Q: What does DFT-r2SCAN give for Lu2BiO2 (I4/mmm, #139) (at 16 gigapascals)?
A: The average volume per atom is 16.5 A^3/atom.

Task: estimate the DFT-HSE06 result for ZrTi2Pt2NiGe3 (Cm, #8).
Answer: unit-cell edge length a 13.79 Å, b-axis length 4.178 Å, cell length c 5.942 Å, calculated density 9.158 g/cc and nearest-neighbor distance averaged over all atoms 2.492 Å

Q: What does TASK give for CoFCl (P2_1/m, #11) (parallel (FM) spin order)?
A: The net magnetization is 1.00 Bohr magnetons per atom.

Q: What does DFT-PBEsol give for MoCo7 (P-6m2)?
A: The average volume per atom is 10.7 A^3/atom.

Q: What does DFT-r2SCAN give for KNaBeGeCl6 (R3, #146) (+1% biaxial strain parallel to (0001)) (remark: doubtful)?
A: The direction-averaged hole mass m_h (harmonic mean) is 4.699 m_0.

Q: What does DFT-PBEsol give for MgCuSSe (R3m, #160)?
A: The near-Fermi-level density of states (DOS, window half-width ≈ 0.2 eV) is 0.604 states/eV per atom.

In the lab, Ta2O5 (Amm2) shows a band gap of 4.0 eV (powder, diffuse reflectance).
Task: estimate the GW (G0W0@HSE06) result for B-Ta2O5 (C2/c).
Answer: theoretical band gap 5.02 eV

Task: estimate the HSE03 result for Ba2Au2Zn (C2/m, #12) (+1.6% biaxial strain parallel to (001)).
Answer: near-Fermi-level density of states (DOS, window half-width ≈ 0.2 eV) 0.610 states/eV per atom

Q: What does DFT-r2SCAN give for MoNb2AlC3 (R3m, #160)?
A: The formation energy is -0.28 eV atom⁻¹.

Task: estimate the DFT-PBEsol result for Ga2Al4N3P3 (Cm, #8) (+2% equibiaxial strain in (100), other strain components zero).
Answer: E_strain 10.41 meV per atom and mean in-plane normal stress in the tension-positive convention 5.417 GPa

Q: What does EAM (force field) give for CoNi4Cu2 (C2/m, #12)?
A: The average volume per atom is 11.2 A^3/atom.

Task: estimate the mBEEF result for NaRhCl6 (R-3, #148) (remark: doubtful: it includes the strain energy of another functional's geometry).
Answer: formation energy -0.80 eV atom⁻¹

Q: What does DFT-PBEsol give for NbCo (P2/m)?
A: The average volume per atom is 13.6 A^3/atom.

Measurements on unstrained NbS2 (P63/mmc) find a band gap of 0 eV (a metal, no gap).
Task: estimate the r2SCAN+rVV10 result for 2H-niobium disulfide (P6_3/mmc, #194) (uniaxial [11-20] strain of -1%).
Answer: theoretical band gap 0.00 eV

Q: What does DFT-PBEsol give for Ca2ZrO4 (I4/mmm, #139)?
A: The average volume per atom is 14.2 A^3/atom.

Q: What does r2SCAN+D3(BJ) give for C20H12N4NiS8 (P-1)?
A: The near-Fermi-level density of states (DOS, window half-width ≈ 0.4 eV) is 0.092 states/eV per atom, the spin polarization near E_F is -19.09 % and the largest local spin magnetic moment μ_spin is 0.293 μ_B.

Q: What does r2SCAN+D4 give for BTe (Fmm2, #42)?
A: The average volume per atom is 21.1 A^3/atom.

Task: estimate the DFT-HSE06 result for SrTlO6I (P312, #149) (uniaxial [1-100] strain of -2%).
Answer: mean transverse strain ε_trans 0.788 %

Task: estimate the DFT-r2SCAN result for Zr5TaSi4 (P4/m, #83) (-1.2% biaxial strain parallel to (001)).
Answer: average volume per atom 17.9 A^3/atom

Q: What does vdW-DF-C09 give for Sc2RuAu (Fm-3m, #225)?
A: The incompressibility is 152 GPa.

Q: What does DFT-HSE06 give for MgZn5Se2Te4 (P3m1, #156) (+2.4% equibiaxial strain in (0001), other strain components zero)?
A: The theoretical minimum direct energy gap is 1.625 eV, the direction-averaged hole mass m_h (harmonic mean) is 0.339 m_0, the E_strain is 10.58 meV per atom and the mean in-plane normal stress in the tension-positive convention is 2.481 GPa.

Q: What does DFT-PBEsol give for InAl5As4P2 (P3m1, #156)?
A: The strong-absorption edge at α = 10 × 10⁴ cm⁻¹ is 2.649 eV, the R(589 nm) is 33.60 %, the refractive index n (λ = 589 nm) is 3.753, the 589 nm extinction coefficient is 0.126, the refractive index n (λ = 193 nm) is 1.123 and the 193 nm extinction coefficient is 2.581.

Task: estimate the DFT-PBEsol result for ordered PbMg2S0.5Se2.5 (P3m1, #156).
Answer: formation energy -0.91 eV atom⁻¹

Q: What does DFT-PBEsol give for NbCoNiCu (Pmmm, #47)?
A: The average volume per atom is 12.2 A^3/atom.